Simulation summary

Within DFT (LDA), tetragonal KN3 is found to have an electronic permittivity of 2.77. In experiments on it, the electronic permittivity is 2.3. BaHo2O5Zn (space group Pnma) was studied in DFT (r2SCAN), where its electronic permittivity equals 4.21. orthorhombic Sb2Se3 (space group Pnma) was studied in BLYP (remark: it relaxed far from the starting structure), where its electronic permittivity equals 7.57. In the lab, it shows an electronic permittivity of 15.1 (Sb2S3 type, single crystal, along c, 90 K, infrared reflectivity). BaF4Mg (space group Cmc2_1) was studied in DFT (r2SCAN), where its electronic permittivity equals 2.22. 3C-CSi (r²SCAN-relaxed geometry) was studied in DFT (PBEsol) (remark: on the structure from r²SCAN), where its electronic permittivity equals 7.06. As measured, it has an electronic permittivity of 6.52 (3C, 300 K). Within DFT (PBE), rock-salt PbSe is found to have an electronic permittivity of 20.2. Experimentally, it has an electronic permittivity of 22.9 (NaCl type, 300 K). Within DFT (LDA), BaO5Tm2Zn (space group Pnma) is found to have an electronic permittivity of 4.58. F4GdLi (space group I4_1/a) was studied in HSE06+D3, where its electronic permittivity equals 2.24. Within DFT (PBE), 6H-perovskite Ba3MgO9Sb2 is found to have an electronic permittivity of 4.00. CuLiO4V (space group Imma) was studied in revPBE (remark: it relaxed far from the starting structure), where its electronic permittivity equals 5.37. Within hybrid DFT (HSE06), Ba2EuSbO6 (space group Fm-3m) (on the r2SCAN+rVV10 structure) (remark: on the structure from r²SCAN+rVV10) is found to have an electronic permittivity of 3.89. Within r²SCANh, AsCuPbS3 (space group Pmn2_1) is found to have an electronic permittivity of 7.65. rock-salt FNa (space group Fm-3m) was studied in hybrid DFT (HSE06), where its electronic permittivity equals 1.77. Experiment gives it an electronic permittivity of 1.74 (rocksalt, long-wavelength electronic). BiITe (space group P3m1) was studied in r²SCANh, where its electronic permittivity equals 9.15. In the lab, it shows an electronic permittivity of 19 (in the basal plane). triclinic MoO4Zn was studied in B3LYP, where its electronic permittivity equals 3.21. chalcopyrite CdGeP2 (space group I-42d) was studied in B3LYP, where its electronic permittivity equals 10.4. In experiments on CdGeP2 (I-42d), the electronic permittivity is 9.85 (chalcopyrite). magnesite (MgCO3) (space group R-3c) was studied in r²SCAN0, where its electronic permittivity equals 2.56. BaCuNd2O5 (space group P4/mbm) (structure relaxed with r2SCAN+D3) was studied in hybrid DFT (HSE06) (remark: on the structure from r²SCAN+D3), where its electronic permittivity equals 4.45. Within DFT (PBEsol), CaO4W (space group I4_1/a) (r²SCAN-relaxed geometry) (remark: on the structure from r²SCAN) is found to have an electronic permittivity of 3.86. As measured, it has an electronic permittivity of 3.4 (in the basal plane). Ga2O4Sr (space group P2_1/c) was studied in DFT (r2SCAN), where its electronic permittivity equals 3.17. Within r²SCAN+D3, stibnite (S3Sb2) is found to have an electronic permittivity of 11.2. As measured, S3Sb2 (Pnma) has an electronic permittivity of 7.2 (in the basal plane, 320 K, infrared reflectance). rock-salt FRb (space group Fm-3m) was studied in DFT (PBEsol), where its electronic permittivity equals 2.15. As measured, it has an electronic permittivity of 1.93. Within HSEsol, cristobalite-type BPO4 (space group I-4) is found to have an electronic permittivity of 2.48. Measurements on it find an electronic permittivity of 2.7 (tetragonal I-4, single crystal, in the basal plane, 300 K, FTIR reflectivity). B2CuO4 (space group I-42d) was studied in BLYP, where its electronic permittivity equals 5.07.